* melt-quenched amorphous InGaZnO4 (quench rate 3 K/ps), In atom (with a share of the trapped electrons; neighbours O at 2.09, 2.11, 2.14 and 2.33 Å; nearest metal Ga at 2.63 Å; 1.98 Å from the defect) at an O vacancy holding one H (charge -1; as H on metal; the missing O was bonded to 2 In, 1 Ga and 1 Zn; nearest metals Zn at 1.7 Å, Ga at 1.7 Å, In at 2.0 Å, In at 2.3 Å and Zn at 3.2 Å): DFT-r2SCAN (remark: such values missed their lab check, which had only other elements; a learned potential made the glass; it may ionize in a larger cell; metals trap two of the electrons, and in HSE06 such forms are almost never as stable as charge +1) ¹¹⁵In quadrupole coupling C_Q (eQV_zz/h) 181 MHz, EFG asymmetry parameter η 0.50
* amorphous Al2O3 with 7.2 OH/nm², reaction O-H* + Mo(cht)(CO)3 → O-Mo(CO)3(cht·H)* (Mo(cht)(CO)3 = tricarbonyl(cycloheptatriene)molybdenum), 1.11 nm² cell, gas at 10 Pa: transition-state theory on HSE06-D3(BJ)//r²SCAN+rVV10 (remark: r2SCAN+rVV10 missed its lab check on sticking probabilities; a lower path may exist; includes a surface proton's move; one patch of a glass that a learned potential made; the product can fall back, so it assumes a further step that takes 1 s; the slab has a lower form; with estimated vibrations) log10 of the net rate per site in s⁻¹ at 150 °C, for this reaction in the absence of competing ones -10.3, log10 of the net rate per site in s⁻¹ at 250 °C, for this reaction in the absence of competing ones -11.3, log10 of the net rate per site in s⁻¹ at 350 °C, for this reaction in the absence of competing ones -11.9, log10 of the net rate per site in s⁻¹ at 450 °C, for this reaction in the absence of competing ones -12.4
* bond-breaking step CH3C(C)CHC(C)CH3* → CH3C(C)CHC(C)CH2* + H* on oxygen-precovered ruthenium (0001), 3.9 O nm⁻², 1.02 nm² cell: harmonic transition-state theory on rev-vdW-DF2 (remark: this method missed its lab check on clean surfaces' barriers; the layer rearranges into a higher form than its reference, and a lower one may exist) log10(k_f/s⁻¹) at 200 °C 2.7, log10(k_f/s⁻¹) at 300 °C 4.5, log10(k_f/s⁻¹) at 400 °C 5.7, 300 °C reverse rate constant per site at unit coverages, log10(k/s⁻¹) 8.4
* Fe⁻ + PF3 dissociation channel of gaseous Fe(PF3)⁻: ωB97M-V//ωB97X-D3(BJ) (remark: not checked against measurements) ΔE_diss(0 K) 0.74 eV
* C2H6(a) → 2 CH3(a) step on a tetragonal MoSi2(112) slab with Si termination: rev-vdW-DF2 (remark: this method missed its lab check) activation energy (E_a) relative to the adsorbed reactant state 2.14 eV, energy of the activated complex relative to the reactant in the gas phase 1.90 eV
* gas-phase ion-pair formation e⁻ + GeCl(NMe2) → GeCl⁺ + NMe2⁻ + e⁻: r²SCAN-D4//ωB97X-D3(BJ) (remark: not checked against measurements) 0 K thermochemical threshold energy 10.25 eV
* ferroelectric NbLiO3 (R3c), W(i): DFT-HSE06 (remark: the guest may have taken a host atom's site) nearest-neighbor W-O distance (charge state +6) 1.83 Å, nearest-neighbor W-O distance (charge state +5) 1.83 Å, nearest-neighbor W-O distance (charge state +3) 2.07 Å, nearest-neighbor W-O distance (charge state +2) 1.96 Å
* clean Cu(111), surface Cu atom (bonded to H and 9 Cu; level with the adsorbate-free surface's top heavy atom; one of 3 alike) beside reacted HI (split into I (on Cu) and H (on Cu)), coverage 1.14 per nm²: r²SCAN on r²SCAN+rVV10 geometries (remark: other products may be lower) Bader charge on Cu in the ground state 0.07 e, final-state Bader charge of Cu, including the core-hole charge 0.56 e, initial-state Cu 2p3/2 CLS range over like atoms (max − min) 0.06 eV
* amorphous In-Ga-Zn-O (In:Ga:Zn = 4:2:3), O atom (bonded to 2 In, 1 Ga and 1 Zn at 1.88 to 2.37 Å), defect-free, quenched sample 3: HSE06 on r²SCAN geometries (remark: such values missed their lab check; a learned potential made the glass) ¹⁷O NMR quadrupolar coupling parameter C_Q -2.21 MHz
* methylated amorphous SiO2 with 2.8 Si-CH3/nm² and 1.4 OH/nm² (model of SiOCH), reaction O-[C4H12NSi]* + Ru(EtCp)(dmpd) → O-Ru(EtCp)* + [C4H12NSi]dmpd (Ru(EtCp)(dmpd) = (2,4-dimethylpentadienyl)(ethylcyclopentadienyl)ruthenium) at a full inhibitor layer of bis(dimethylamino)dimethylsilane (bound by SiMe2(NMe2)2 + H* → SiC4H12N* + C2H7N; 0.7 per nm²), 1.45 nm² cell: r²SCAN+rVV10 (remark: not checked against measurements; one patch of a glass that a learned potential made; the slab may have a lower form) energy of the adsorbed products relative to the separated reactants 0.88 eV, net reaction energy with reactants and products at infinite separation 2.95 eV
* Si(111), with one Cl on each top Si atom, then modified (Cl replaced by F: 5.2 per nm²), recoil ejection of F from the surface, kick along the outward normal to the F atom, which has 1 F-Si bond to the surface and lies 0.45 Å below the highest atom, 1.15 nm² cell at 0 K: RPBE on r²SCAN geometries (remark: the same calculation in r2SCAN missed its lab check on differences between elements' cohesive energies) unrelaxed binding energy of F (cost of removal as a neutral atom, all atoms fixed) 5.50 eV
* HfO2, recoiling O atom, monoclinic baddeleyite structure, axes a < b < c, β = 99°, bonded to 4 Hf, 192-atom cell at 0 K, kicked about 3° off [-100], 43° from pointing at a bonded neighbour, on a line that passes 1.2 Å from the O atom 2.2 Å ahead, one trajectory after a recoil of 20.6 eV: r²SCAN molecular dynamics (remark: may be off, as a trajectory didn't conserve energy well) recoil atom kinetic energy after 2.88 fs 19.11 eV, recoil atom kinetic energy after 3.62 fs 18.15 eV, recoil atom kinetic energy after 5.99 fs 13.85 eV, recoil atom kinetic energy after 8.77 fs 9.61 eV, recoil atom kinetic energy after 13.15 fs 8.04 eV, recoil atom kinetic energy after 19.08 fs 6.31 eV
* gas-phase dissociative ionization e⁻ + IrCp(CO)(PH3) → Ir(CO)(PH3) + Cp⁺ + 2 e⁻: B2GP-PLYP-D3(BJ)//ωB97X-D3(BJ) (remark: not checked against measurements) 0 K thermochemical threshold energy 12.36 eV
* Rh on Ru's site in amorphous Ru50Ta50, mean over sites: PBEsol on r²SCAN geometries (remark: the same calculation in r2SCAN missed its lab check; a learned potential made the glass; only 2 sites gave a value; sites were chosen for an easy hop of the host's atom) Q − Q_self for the vacancy hop, with Ru as the self-diffusing atom (barrier difference less binding) -0.06 eV
* W (Im-3m), ledge along [1-10] on the (110)-oriented surface, unreconstructed, one layer high, from the vicinal (9 9 -2) surface with terraces 14.2 Å wide: DFT-PBEsol (remark: such dipoles came out smaller than the few measured ones) dipole moment per step-edge period μ_step (positive for a work function decrease) 0.352 D
* the aqueous cleavage of the Mo-O bond of MoO2(OH)-OMoO2OH (a cluster model of MoO3) by H2PO4⁻, 3 further explicit waters, etchant at 1 mol/L, a path on which the metal first binds the new group: ωB97M-V/SMD//B3LYP-D4 (remark: this method missed its lab check; the vibrations don't confirm a saddle; includes the metal's uptake of water; the metal may hold too few waters; forms with a further bridge, which can be much lower, were left out) relative electronic energy of TS2 (Mo-O scission, separated reactants as zero) -64.3 kJ/mol
* reaction 1/2 [RhCl(CO)2]2(g) + O2(g) → Rh(s) + 2 CO2(g) + 1/2 Cl2(g): ωB97M(2) with measured sublimation enthalpies (remark: the same calculation in ωB97M-V missed its lab check) Δ_rH(298 K) -3.72 eV
* tetragonal (P42/nmc) phase of ZrO2 doped with B on 6.25% of cation sites, with 1.56% of the O sites vacant for charge compensation, stress-free, one quasi-random Zr30B2O63 cell: DFT-HSE06 (remark: the same calculation in r2SCAN+rVV10 missed its lab check; the tetragonal cell is distorted, and is tetragonal only on average) mean static relative permittivity at constant strain 29.2, lowest principal static dielectric constant at constant strain 25.6, intermediate principal value of the clamped static dielectric tensor 28.9, largest principal low-frequency dielectric constant, clamped (fixed strain) 33.1
* Ne + K system (two neutral atoms in free space), lowest electronic state found, head-on collision, by centre-of-mass energy: scalar-relativistic LDA (remark: not checked against measurements) r_min at 1 eV 1.953 Å, r_min at 3 eV 1.713 Å, r_min at 10 eV 1.429 Å, r_min at 30 eV 1.133 Å, r_min at 100 eV 0.806 Å, r_min at 300 eV 0.591 Å
* Ni4ZrP2 (P4_2/mnm), r2SCAN structure: DFT-HSE06 average Fermi velocity 4.06 ×10⁵ m/s
* abstraction reaction GeH4 + OH → GeH3 + H2O in the gas phase: ωB97M-V//ωB97X-D3(BJ) enthalpy of reaction at 298 K -134.9 kJ/mol, reaction Gibbs free energy (T = 100 °C, p = 1 bar) -141.5 kJ/mol, reaction Gibbs free energy (T = 200 °C, p = 1 bar) -143.3 kJ/mol, reaction Gibbs free energy (T = 300 °C, p = 1 bar) -144.9 kJ/mol, reaction Gibbs free energy (T = 400 °C, p = 1 bar) -146.5 kJ/mol
* complex of MoClF4 with AlCl2F formed when MoF5 and AlCl3 exchange ligands in the gas phase, doublet: PBE0-D3(BJ)//ωB97X-D3(BJ) (ωB97X-V for some structures) (remark: not checked against measurements) H(298 K) − ΣH(free reactants, 298 K) -169.4 kJ/mol
* B31 RhSi: DFT-r2SCAN cell length a 5.5445 Å, b lattice parameter 3.0898 Å, unit-cell edge length c 6.3786 Å [experiment: a = 5.553 Å (powder, on the paper's own axes)]
* single Bi atom on freestanding 1H-MoS2 monolayer with an S divacancy formed by removing the top and bottom S atoms of one column: HSE06+rVV10 on r²SCAN+rVV10 geometries (remark: not checked against measurements) through-plane migration barrier across the sheet from the landing site 3.71 eV